When Cd4SeTe3 (space group P-4m2) is calculated with PBEsol (remark: doubtful), the volume is 32.7 Å³ per atom.
When antifluorite Rb$_2$S is calculated with PBEsol, the volume is 37.7 Å³ per atom. In the lab, it shows a volume of 37.31 Å³/atom (diffraction).
When SnSi$_2$O$_6$ (space group #5) is calculated with PET-OMAD-S+D3(BJ) (machine-learned potential), the volume is 13.5 Å³ per atom.
When ordered ZnTe$_{0.75}$S$_{0.25}$ (space group #1) is calculated with Stillinger-Weber (force field), the volume is 26.1 Å³ per atom.
When NiFe (space group #166) (-1% uniaxial strain along [0001]) is calculated with EAM (force field), the volume is 11.2 Å³ per atom. Experimentally, unstrained NiFe (P4/mmm) has a volume of 11.49 Å³/atom (diffraction).
We ran PBE on TiPtAl$_2$ (space group #225) (-0.5% uniaxial strain along [110]) and found that its volume is 15.2 Å³ per atom.
We ran PET-OMAD-S (machine-learned potential) on Ti$_2$HfCN$_2$ (space group #44) (+0.5% uniaxial strain along [100]) and found that its volume is 10.3 Å³ per atom.
We ran PBEsol on ZrS$_2$ (space group #225) and found that its volume is 19.8 Å³ per atom.
When ordered SnS$_{1.5}$Se$_{0.25}$Te$_{0.25}$ (space group #156) is calculated with PBE+D3(BJ), the volume is 23.0 Å³ per atom.
We ran PBE+U on EuLa4Zn2Bi (space group I4/mcm) and found that its volume is 31.6 Å³ per atom.
When MoCu5 (space group R-3c) (-1.5% biaxial strain in the (0001) plane) is calculated with PET-MAD-S 1.6 (machine-learned potential), the volume is 12.0 Å³ per atom.
When TaZn$_2$ (space group #227) is calculated with r²SCAN, the volume is 14.6 Å³ per atom.